First-principles data

Formula; Symmetry; Functional; Volume [Å³/atom]; measured
AuPtZr2; P2_1/m, No. 11; r2SCAN; 20; -
GaRu5Nb2B2; P4/mbm, No. 127; r2SCAN; 13; -
indium monotelluride (InTe); C2/m, No. 12; r2SCAN+rVV10; 32; InTe (Fm-3m): volume 29.22 Å³/atom (diffraction)
SnAg2CaSe4; I222, No. 23; r2SCAN+rVV10; 26; -
GaNi15Si4; P4/mmm, No. 123; r2SCAN; 11; -
Pu3PbK4O12; R-3, No. 148; r2SCAN+U; 16; -
Y4Sb2AsTe; P2/m, No. 10; r2SCAN+rVV10; 28; -
AcP2; Cc, No. 9; r2SCAN+rVV10; 25; -
LuPdAs; P-62m; r2SCAN; 18; -
Na4ErY3Se8; R-3m; r2SCAN+rVV10; 25; -
Na2Si3O7·H2O; P21/c; r2SCAN; 12; volume 12.32 Å³/atom (diffraction)
NaTlNpCl5; C2/c; r2SCAN+U; 33; -
NpFr4F10; I4/m, No. 87; r2SCAN; 25; -
Rh8Pt3; C2/m; r2SCAN; 14; -
LaNiPtSn2; P21/m; r2SCAN; 22; -
Ti4VPd3; P4/mmm; r2SCAN; 15; -